Calculated properties

Experimentally, CdSe (P63mc) has an ionisation energy of 6.6 eV (photoemission threshold). Calculations on the (001) surface of CdSe in P42/mnm (4.3 Å film) with HSE06 yield a valence band maximum below the vacuum level of 6.55 eV.
Calculations on the neutral selenium vacancy (site 6 of 6) in a sheet of Ta4Co2PdSe12 (supercell size: 38 atoms) with TM yield a valence band maximum below the vacuum level of 5.19 eV.
With HSE06, we obtain for the (010) surface of Cu2GeS3 in Imm2, orthorhombic (11.0 Å slab) a valence band maximum below the vacuum level of 5.29 eV.
With HSE06, we obtain for the (010) surface of CdMgSSe in Cm, monoclinic (6.3 Å slab) a valence band maximum below the vacuum level of 6.60 eV.
With PBEsol, we obtain for the (10-10) surface of AgBr3 in R-3m, rhombohedral (12.1 Å slab) a valence band maximum below the vacuum level of 6.07 eV.
With HSE06+D3(BJ), we obtain for a sheet of PuI3 in Cmcm (1 layer) a valence band maximum below the vacuum level of 6.54 eV.
Calculations on the (11-20) surface of PtSrTeO6 in P312, trigonal (10.5 Å slab) with HSE06 yield a valence band maximum below the vacuum level of 6.84 eV.
Calculations on the (010) surface of Sc4BBr3Cl2 in C2/m (3.6 Å film) with HSE06 yield a valence band maximum below the vacuum level of 3.36 eV.
With HSE06, we obtain for a (001) film of Tl2ZrBr6 (about 12 Å thick (on the ordered crystal's own axes), with I for the outermost Br) a valence band maximum below the vacuum level of 6.92 eV.
With HISS, we obtain for the (001) surface of pyroxene-type GaBiO3 (19.8 Å slab) a valence band maximum below the vacuum level of 5.87 eV.
Calculations on the (110) surface of wurtzite-stannite ZnAg2GeS4 (10.2 Å slab) with HSE03 yield a valence band maximum below the vacuum level of 6.09 eV.
With HSE06, we obtain for the (100) surface of MgLiFrTe2 in I-4m2, tetragonal (13.9 Å slab) a valence band maximum below the vacuum level of 5.16 eV.
With r2SCAN, we obtain for the (11-20) surface of Sr2P in R-3m, rhombohedral (8.8 Å slab) a valence band maximum below the vacuum level of 2.45 eV.
With TASK, we obtain for the (010) surface of CsRbIn2O2 in Cm (5.3 Å film) (remark: doubtful: the cells may differ in a second way, such as a distortion that only some of them made, so their differences needn't come from the stated change) a valence band maximum below the vacuum level of 2.66 eV.
With BEEF-vdW, we obtain for a sheet of GeP in R3m (2 layers) (remark: doubtful) a valence band maximum below the vacuum level of 5.53 eV.
Calculations on the (001) surface of trirutile-type Bi2MgO6 (9.8 Å slab) with LAK yield a valence band maximum below the vacuum level of 7.10 eV.
Calculations on the (010) surface of LaAsS in Pnma, orthorhombic (7.9 Å slab) with r2SCAN yield a valence band maximum below the vacuum level of 4.41 eV.
Calculations on the (100) surface of Hg3STe2 in Cmc21 (20.0 Å film) with LDA yield a valence band maximum below the vacuum level of 5.19 eV.
With HSEsol, we obtain for the (100) surface of LiRbCl2 in Cmcm, orthorhombic (4.1 Å slab) a valence band maximum below the vacuum level of 7.55 eV.
With HSEsol, we obtain for the (11-20) surface of Bi2Na3K3 in P3m1, trigonal (11.3 Å slab) a valence band maximum below the vacuum level of 3.20 eV.
With HSE12s+SOC, we obtain for the (11-20) surface of BiHgAs in R3m, rhombohedral (10.0 Å slab) (remark: doubtful: this k-mesh is coarse for a metal) a valence band maximum below the vacuum level of 4.34 eV.
With HSE06, we obtain for the (10-11) surface of HfAuN in R-3m (12.1 Å film) (remark: doubtful: the cells may differ in a second way, such as a distortion that only some of them made, so their differences needn't come from the stated change) a valence band maximum below the vacuum level of 4.79 eV.
Calculations on the (010) surface of PbBrI in Pnma (11.2 Å film) with HSE06 yield a valence band maximum below the vacuum level of 7.13 eV.
Calculations on the (110) surface of AlAuScLi in F-43m, cubic (4.5 Å slab) with PBEsol yield a valence band maximum below the vacuum level of 3.58 eV.